The (100) face of NbTiO4 [I-4m2, No. 119] (film thickness 5.9 Å) was studied in MACE-MPA-0 (machine-learned potential), where its surface formation energy equals 0.8 J/m².
The (001) face of scheelite-type YAsO4 [I41/a, No. 88] (film thickness 8.4 Å) was studied in HSE06@PBE, where its calculated minimum direct band gap equals 5.824 eV.
In experiments on ZnO (P63mc), the volume is 11.90 Å³/atom (293 K, diffraction). wurtzite ZnO was studied in DFT (LDA), where its V/N equals 11 Å^3/atom.
A neutral Si vacancy in 2H-SiC [P63mc] (48-atom cell, C-rich) was studied in DFT-r2SCAN (remark: doubtful: the cell isn't fully relaxed), where its defect formation enthalpy ΔHf equals 7.4 eV.
A neutral Ga interstitial in Hf5Ga3 [P63/mcm] (32-atom cell) was studied in MS2 (remark: doubtful: the average over energy may be far from the value at the Fermi level itself, and can even change the other way), where its mean density of states in a window of roughly ±0.4 eV centred on EF equals 0.751 states/eV per atom.
As measured, ZnCa2N2 (I4/mmm) has a smallest direct gap of 1.9 eV (crystalline ZnCa2N2, powder). ZnCa2N2 [I4/mmm, No. 139] was studied in DFT-r2SCAN, where its calculated minimum direct band gap equals 1.373 eV.
Within DFT-r2SCAN, a sulfur-for-antimony substitution (S_Sb) (next to 4 Al) in Al5GaP4Sb2 [P1, No. 1] (1 out of 4) is found to have a length of lattice vector a of 4.011 Å, a unit-cell edge length b of 6.553 Å, a unit-cell parameter c of 10.48 Å, a doped-site bond distance d_avg, averaged over the 4 nearest neighbours of 2.456 Å and a volumetric strain based on volume per atom of -2.970 %.
Within DFT-PBE, a neutral Si vacancy (site 2 of 5) in CSi7 [Amm2] (32-atom cell, C-rich) is found to have a defect formation enthalpy ΔHf of 1.7 eV.
A neutral S vacancy (site 5 of 7) in Mo3ReS7Te [P3m1] (36-atom cell, from the pure elements) was studied in rVV10, where its defect formation enthalpy ΔHf equals 3.0 eV.
ZrHfSrBaO6 [Pmmm, No. 47] was studied in PBE+D3(BJ), where its highest Γ-point phonon frequency of the simulation cell equals 793.7 cm⁻¹.
A (100) surface slab of AlCuCo (≈7-Å-thick layer) was studied in DFT-PBE (remark: doubtful), where its vacuum work function equals 4.3 eV.
Within revPBE+D3, AlGaN2 [Cm, No. 8] (remark: doubtful: it includes the strain energy of another functional's geometry) is found to have a formation enthalpy of -1.1 eV per atom.
Within SCAN, a neutral O vacancy (site 1 of 4) in HfSn3O8 [Pmmm] (24-atom cell, from the pure elements) (remark: doubtful: it includes the strain energy of another functional's geometry) is found to have a defect formation enthalpy ΔHf of 4.7 eV.
A neutral tellurium-on-bismuth antisite (Te_Bi) (next to 1 Se and 5 Te) in a sheet of Bi2Sb2SeTe5 (20-atom cell, chemical potentials of the pure elements) was studied in SevenNet-l3i5 (machine-learned potential), where its defect formation enthalpy ΔHf equals 0.9 eV.
A phosphorus-for-selenium substitution (P_Se) in Mg3S2Se [P-3m1, No. 164] (1 out of 4) was studied in WC (remark: doubtful: it includes the strain energy of another functional's geometry), where its ΔE_sub equals 2.4 eV.
Experiment gives Si3N4 (P31c) a formation enthalpy of -828.9 kJ/mol (α). alpha-Si3N4 [P31c, No. 159] was studied in DFT (LDA) (remark: doubtful: it includes the strain energy of another functional's geometry), where its formation enthalpy equals -1.6 eV per atom.
In the lab, bulk CsBr (Pm-3m) shows a band gap of 7.3 eV. The (001) surface of rock-salt CsBr [Fm-3m] (10.8 Å film) was studied in DFT-HSE06, where its calculated E_gap equals 5.3 eV.
Within DFT (LDA), the (110) face of NbTaTiC3 [I4mm, No. 107] (film thickness 8.9 Å) (remark: doubtful: it includes the strain energy of another functional's geometry) is found to have a surface formation energy of 2.0 J/m².
NiLiO2 [I41/amd, No. 141] was studied in PBE+U, where its mean density of states in a window of roughly ±0.4 eV centred on EF equals 0.204 states/eV per atom.
PtPd3SiGe3 [Imm2, No. 44] was studied in PET-OMAD-S (machine-learned potential), where its polycrystalline shear modulus in the Voigt-Reuss-Hill approximation equals 37.52 GPa, its Young's modulus (Voigt–Reuss–Hill average) equals 103.7 GPa, its highest Γ-point phonon frequency of the simulation cell equals 328.1 cm⁻¹, its ΔH_mix relative to Pd4SiGe3 (I4mm) and Pt4SiGe3 (I4mm) equals -1.862 meV/atom, its isotropic Poisson ratio (VRH) equals 0.382 and its longitudinal acoustic velocity (polycrystalline average) equals 4.345 km/s.
Sn2Si2GeC3 [R3m] was studied in DFT-PBE, where its formation enthalpy equals 0.4 eV per atom.
Within DFT-PBE, the (11-20) surface of CdZn4S4Se [R3m] (5.9 Å film) is found to have a surface formation energy of 0.3 J/m².
The (10-10) surface of WVN2 [P-3m1] (9.7 Å film) was studied in DFT-PBE, where its mean nearest-neighbor separation equals 2.054 Å, its separation of the film's two opposite outermost atomic planes equals 8.577 Å and its smallest interatomic separation equals 1.974 Å.
The (010) surface of PbSnS2 [Amm2] (8.1 Å film) was studied in DFT-PBEsol, where its electron affinity (EA) equals 4.2 eV.
Within DFT (LDA), Ni4CdZnO8 [F-43m, No. 216] is found to have a net spin moment of 0.2 μB/atom.
The (11-20) face of Ga5As2Sb3 [R3m, No. 160] (film thickness 8.4 Å) was studied in DFT-PBE, where its ionization energy equals 4.7 eV.
The (001) face of Mo2W3 [C2/m, No. 12] (film thickness 14.9 Å) was studied in PW91, where its mean density of states in a window of roughly ±0.2 eV centred on EF equals 0.690 states/eV per atom.
A neutral germanium monovacancy (V_Ge) in GeBiSbS4 [R3m, No. 160] (28-site supercell) was studied in rev-vdW-DF2, where its mean radial displacement of the defect's first coordination shell (positive outward) equals -0.081 Å and its maximum displacement of a host atom from its unrelaxed position equals 0.906 Å.
Within DFT-r2SCAN, a substitutional molybdenum dopant (Mo_Fe) in bcc Fe [Im-3m, No. 229] (1 out of 32) (remark: doubtful: it includes the strain energy of another functional's geometry) is found to have a ΔE_sub of 0.1 eV.
The (110) face of zinc-blende SiGe [F-43m, No. 216] (hydrogen-terminated film, 9.9 Å thick) was studied in DFT-PBE, where its ionization energy equals 4.6 eV.
The (11-20) face of GaInPSb [R3m, No. 160] (film thickness 6.3 Å) was studied in DFT-PBEsol, where its electron affinity (EA) equals 4.8 eV.
The (010) surface of BeNi3Al2 [Cmmm] (18.0 Å film) was studied in DFT-PBE, where its mean density of states in a window of roughly ±0.2 eV centred on EF equals 0.482 states/eV per atom.